Calculated properties

crystal & symmetry & system & expt. & theory & remark & result \\
\hline
CdZnSeTe & I212121 & P substituting for Se (site 2 of 2), 1 in 8 & - & DFT-r2SCAN & - & lattice parameter a 6.042 Å; b 6.038 Å; unit-cell parameter c 24.81 Å; mean dopant-site bond length (CN = 4) 2.428 Å; ΔV_atom/V_atom -1.009 % \\
MgRhPdZn & F-43m & - & - & DFT-r2SCAN & - & lattice parameter a 6.100 Å \\
Zr2Pt2SSe7 & P3m1 & Sb substituting for Se (site 3 of 7), 1 in 21 & - & r2SCAN+D3(BJ) & - & lattice parameter a 3.728 Å; unit-cell parameter c 22.53 Å; mean dopant-site bond length (CN = 3) 2.877 Å; ΔV_atom/V_atom -0.522 % \\
Mn2Ni3Si & P6_3/mmc & Al replacing Si, 1 in 6 & - & DFT-PBEsol & - & lattice parameter a 4.700 Å; unit-cell parameter c 7.298 Å; mean dopant-site bond length (CN = 6) 2.344 Å; ΔV_atom/V_atom 0.665 % \\
CsSrBi & P4/nmm & - & - & DFT-HSE06 & - & lattice parameter a 5.798 Å; unit-cell parameter c 9.051 Å; mass per unit volume 4.688 g/cc; average nearest-neighbor distance ⟨dNN⟩ 3.580 Å; minimum interatomic distance 3.402 Å \\
Mn2Al & I4/mmm & - & - & DFT-r2SCAN & - & lattice parameter a 2.774 Å; unit-cell parameter c 8.801 Å \\
Ba3Pb5 & Cmcm & - & a = 11.154, b = 9.049, c = 11.37 Å (structure refinement, on the paper's own axes) & DFT-r2SCAN & - & lattice parameter a 11.30 Å; b 9.241 Å; unit-cell parameter c 11.45 Å \\
Ba4SrO5 & I4/m & - & - & DFT-r2SCAN & - & lattice parameter a 8.649 Å; unit-cell parameter c 5.471 Å \\
Sr10Si10O & C2/m & Ba substituting for Sr (14-fold site), 1 in 20 & - & DFT-r2SCAN & - & lattice parameter a 18.55 Å; b 12.91 Å; unit-cell parameter c 4.873 Å; mean dopant-site bond length (CN = 2) 2.504 Å; ΔV_atom/V_atom 1.105 % \\
R-phase BFO & - & B replacing Fe, 1 in 8 & - & DFT-r2SCAN & - & lattice parameter a 5.535 Å; unit-cell parameter c 14.16 Å; mean dopant-site bond length (CN = 6) 2.175 Å; ΔV_atom/V_atom 0.516 % \\
La2CoPtO6 & P2_1/c & - & a = 5.571, b = 5.672, c = 7.888 Å (monoclinic double perovskite, 12 K, P21/n setting, neutron powder diffraction, on the paper's own axes) & DFT-PBEsol & - & lattice parameter a 5.452 Å; b 5.785 Å; unit-cell parameter c 9.475 Å; mass per unit volume 8.497 g/cc; average nearest-neighbor distance ⟨dNN⟩ 2.096 Å; angle β between the conventional lattice vectors a and c 124.8 ° \\
CdHg2Zn2Te5 & P1 & Li replacing Zn (site 2 of 2), 1 in 6 & - & DFT-r2SCAN & - & lattice parameter a 4.516 Å; b 4.516 Å; unit-cell parameter c 18.60 Å; mean dopant-site bond length (CN = 4) 2.764 Å; ΔV_atom/V_atom -0.044 % \\
Fe3Ni5 & Cmmm & Mo substituting for Fe (next to 4 Fe and 8 Ni), 1 in 12 & - & DFT-r2SCAN & doubtful & lattice parameter a 7.116 Å; b 7.106 Å; unit-cell parameter c 3.525 Å; mean dopant-site bond length (CN = 12) 2.543 Å; ΔV_atom/V_atom 1.092 % \\
Sn2Pt3S3Se7 & P3m1 & - & - & rVV10 & - & lattice parameter a 3.805 Å; unit-cell parameter c 27.27 Å \\
IrNi6Cu & P4/mmm & Mn substituting for Ir, 1 in 4 & - & DFT-r2SCAN & - & lattice parameter a 3.559 Å; unit-cell parameter c 7.035 Å; mean dopant-site bond length (CN = 12) 2.519 Å; ΔV_atom/V_atom -0.398 % \\
Ba2Ga3Al4Ge & P-4m2 & - & - & DFT-r2SCAN & - & lattice parameter a 4.582 Å; unit-cell parameter c 10.83 Å \\
zinc telluride & - & S replacing Te, 6.25% S & - & DFT-HSE06 & - & lattice parameter a 6.099 Å; mean dopant-site bond length (CN = 4) 2.413 Å; ΔV_atom/V_atom -2.252 % \\
Sr2NiCu3Si2 & P3m1 & - & - & DFT-r2SCAN & - & lattice parameter a 4.094 Å; unit-cell parameter c 10.58 Å \\
LiNbO3-type MgTiO3 & R3c & Ir substituting for Mg, 1 in 8 & - & DFT-r2SCAN & - & lattice parameter a 5.069 Å; unit-cell parameter c 13.81 Å; mean dopant-site bond length (CN = 6) 2.071 Å; ΔV_atom/V_atom 0.508 % \\
AlB2-type MnB2 & P6/mmm & Al substituting for Mn, 1 in 8 & - & DFT-r2SCAN & not the ground state & lattice parameter a 2.983 Å; unit-cell parameter c 3.134 Å; mean dopant-site bond length (CN = 12) 2.320 Å \\
Cu2MoSe4 & - & vanadium replacing Mo in a sheet, 1 in 4 & - & DFT-r2SCAN & - & lattice parameter a 5.535 Å; thickness d from the bottommost to the topmost atom 2.809 Å; mean dopant-site bond length (CN = 4) 2.304 Å; relative change in area per atom -0.342 % \\
MgCdZn3O5 & Cm & - & - & DFT-r2SCAN & - & lattice parameter a 10.93 Å; b 3.287 Å; unit-cell parameter c 8.092 Å \\
CaMg8Y3 & P3m1 & Ti replacing Y (next to 3 Ca, 12 Mg and 1 Y), 1 in 9 & - & DFT-r2SCAN & doubtful & lattice parameter a 6.073 Å; mean dopant-site bond length (CN = 16) 3.559 Å; ΔV_atom/V_atom -1.246 % \\
SnPtGe & F-43m & As substituting for Ge, 1 in 8 & - & DFT-r2SCAN & - & lattice parameter a 6.276 Å; mean dopant-site bond length (CN = 4) 2.760 Å; ΔV_atom/V_atom 0.541 % \\
cuprite copper(I) oxide & - & Ru replacing Cu, 1 in 16 & - & DFT-r2SCAN & - & lattice parameter a 4.272 Å; mean dopant-site bond length (CN = 2) 1.993 Å; ΔV_atom/V_atom 0.975 % \\
GdCo2B2 & I4/mmm & - & a = 3.573 Å (298 K) & DFT-PBEsol & - & lattice parameter a 3.518 Å; unit-cell parameter c 9.416 Å; mass per unit volume 8.459 g/cc; average nearest-neighbor distance ⟨dNN⟩ 2.160 Å; minimum interatomic distance 1.981 Å \\
MoCo6Al & P-6m2 & Ni substituting for Co (site 2 of 2), 1 in 18 & - & DFT-PBEsol & - & lattice parameter a 5.020 Å; unit-cell parameter c 4.051 Å; mean dopant-site bond length (CN = 12) 2.504 Å; ΔV_atom/V_atom 0.022 % \\
Cu4MnTe4 & I-42m & - & - & DFT-PBEsol & - & lattice parameter a 5.834 Å; unit-cell parameter c 11.82 Å \\
AlIn3N3As & Pm & - & - & r2SCAN+rVV10 & - & lattice parameter a 5.844 Å; b 3.511 Å; unit-cell parameter c 6.461 Å; mass per unit volume 6.129 g/cc; average nearest-neighbor distance ⟨dNN⟩ 2.106 Å; mean nearest-neighbour (NN) distance of aluminum for a coordination number of 3 1.951 Å \\
SrGe2O5 & P-1 & Sb substituting for Ge (site 1 of 3), 1 in 8 & - & DFT-r2SCAN & - & lattice parameter a 5.671 Å; b 5.680 Å; unit-cell parameter c 7.065 Å; mean dopant-site bond length (CN = 6) 2.082 Å; ΔV_atom/V_atom 4.529 % \\
CaGa4 & I4/mmm & Na substituting for Ca, 1 in 9 & - & DFT-r2SCAN & - & lattice parameter a 4.307 Å; unit-cell parameter c 10.70 Å; mean dopant-site bond length (CN = 16) 3.352 Å; ΔV_atom/V_atom -0.036 % \\
Ta8Al & I4/mmm & - & - & DFT-r2SCAN & - & lattice parameter a 9.693 Å; unit-cell parameter c 3.414 Å \\